Al<sub>4</sub>As<sub>3</sub>In<sub>2</sub>P<sub>3</sub> (P3m1), under biaxial strain of +2% in the (0001) plane, other dimensions fixed / r²SCAN / lowest optical-branch frequency at the BZ center (negative for an imaginary mode): 39.06 cm-1
CoPtGe (F-43m) / HSE / B<sub>0</sub>: 196 GPa
CuGeSbTe (R3m), +3.6% shear strain between [0001] and [11-20] / PET-OMAD-S (machine-learned potential) / lowest optical-branch frequency at the BZ center (negative for an imaginary mode): 34.71 cm-1
In3GaPAs3 (Amm2) / HSE / lowest optical-branch frequency at the BZ center (negative for an imaginary mode): 45.49 cm-1
InSiTi<sub>2</sub> (P4/mmm) / GGA-PBEsol / B<sub>0</sub>: 123 GPa
stannite copper cadmium tin sulfide, under an applied pressure of 6 GPa / r²SCAN / lowest optical-branch frequency at the BZ center (negative for an imaginary mode): 49.30 cm-1
ordered AuBr<sub>0.5</sub>I<sub>0.5</sub> (P-42<sub>1</sub>m), uniaxial [110] strain of -0.5% / r2SCAN+D3(BJ) (remark: without LO-TO splitting) / highest optical phonon frequency at Γ: 227 cm-1
HfN<sub>4</sub>TaTi<sub>2</sub> (Pmm2) / r²SCAN / formation enthalpy: -1.7 eV per atom
delafossite CuInO<sub>2</sub> (R-3m) / MACE-MPA-0 (machine-learned potential) / cell volume per atom: 14 Å^3/atom [expt.: volume 13.60 Å³/atom (diffraction)]
Ag<sub>3</sub>Pt (Pm-3m), uniaxial [111] strain of +2% / HSEsol (remark: doubtful: differences from other cells or methods may come from unequal k-meshes, smearings or other settings) / lowest optical-branch frequency at the BZ center (negative for an imaginary mode): 113.1 cm-1
WO3 (Pbcn), +1% uniaxial strain along [100] / CHGNet 0.3.0 (machine-learned potential) (remark: without LO-TO splitting) / highest optical phonon frequency at Γ: 1046 cm-1
TiAl3-type Pt<sub>3</sub>V, under biaxial strain of +3% in the (100) plane, other dimensions fixed / MACE-MPA-0 (machine-learned potential) (remark: without LO-TO splitting) / highest optical phonon frequency at Γ: 142 cm-1